Computed values

rVV10 predicts that LaBrI₂ in Cmcm ((010) biaxial strain, ε = +1.5%) has a V/N of 38.1 Å³ per atom.
AM05 gives Ba₂AlVO₆ in Fm3̄m a V/N of 11.8 Å³ per atom.
r2SCAN+SOC gives La₂ZnHg₅Si₂ in Amm2 a V/N of 22.5 Å³ per atom.
r²SCAN predicts that SrLu₂S₂H₄ in I4/mmm (-0.5% uniaxial deformation along [100]) has a V/N of 14.5 Å³ per atom.
GGA-PBEsol gives Zr₃PbO₈ in I4̄2m a V/N of 11.6 Å³ per atom.
r²SCAN predicts that RuPb₂ in I4/mcm has a V/N of 21.8 Å³ per atom.
r²SCAN gives CuAlSeS in Cc a V/N of 19.9 Å³ per atom.
GGA-PBEsol gives IrPt₄ in I4/m (-1% uniaxial deformation along [110]) a V/N of 14.8 Å³ per atom.
LDA predicts that HfPtS₄ in P3̄m1 has a V/N of 19.2 Å³ per atom.
GGA-PBEsol predicts that Ga₃BN₂P₂ in P3m1 has a V/N of 13.5 Å³ per atom.
vdW-DF-cx gives zircon ScVO₄ a V/N of 11.7 Å³ per atom. Measurements on ScVO4 (I41/amd) find a volume of 11.72 Å³/atom (diffraction).
HISS predicts that Ga₄N₂PAs in R3m has a V/N of 15.8 Å³ per atom.